DFT results

DFT-PBE run on B2 ZnLa finished: ΔEf = -0.31 eV/atom; vs experiment: formation enthalpy -60 kJ/mol (give or take 0.053, at 298 K, by solution calorimetry in tin)
DFT-PBEsol run on KTaO3 (Pnma) finished: ΔEf = -2.46 eV/atom; vs experiment: KTaO3 (perovskite, Pm-3m): formation enthalpy -1408 kJ/mol (powder, calorimetry)
DFT-PBEsol run on Sc4AsN3 (Cm) finished: ΔEf = -1.49 eV/atom
DFT (LDA) run on zinc-blende BP (F-43m) finished: ΔEf = -0.45 eV/atom; vs experiment: formation enthalpy -27.6 kcal/mol, or -0.598 eV/atom (cubic, 298 K)